Calculated properties

In experiments on AlYO3 (P63/mmc), the volume is 12.34 Å³/atom (diffraction). Calculations on AlYO3 (Ia-3) with r²SCAN yield a V/N of 12 Å³/atom.
Calculations on ordered WGe1.5Si0.5 (P4mm) with r²SCAN yield a V/N of 15 Å³/atom.
Calculations on CuTa12Ti12C12 (Pm) (nonmagnetic calculation) with r²SCAN yield a V/N of 13 Å³/atom.
Calculations on Ir2YLa3 (R-3m) with r²SCAN yield a V/N of 31 Å³/atom.
Calculations on In5TlMg2Si2As2P8 (P-42_1m) with r²SCAN yield a V/N of 24 Å³/atom.
Measurements on Ta5N6 (P63/mcm) find a volume of 10.92 Å³/atom (diffraction). With r²SCAN, we obtain for Ta5N6 (P6_3/mcm) a V/N of 11 Å³/atom.
With r²SCAN, we obtain for Ta4GeC3 (R-3m) a V/N of 13 Å³/atom.
With HSEsol, we obtain for Cd6Cu11AgGe5PoTe24 (P1) a V/N of 29 Å³/atom.
With r²SCAN, we obtain for WCrSn (I4/mmm) a V/N of 17 Å³/atom.
Calculations on La4GeV3O16 (C222) with r²SCAN+U yield a V/N of 15 Å³/atom.
Calculations on Ni6Ho3Si2 (Im-3m) with r²SCAN yield a V/N of 15 Å³/atom.
Calculations on Sc2Co3Ge (P63/mmc) with r²SCAN yield a V/N of 14 Å³/atom.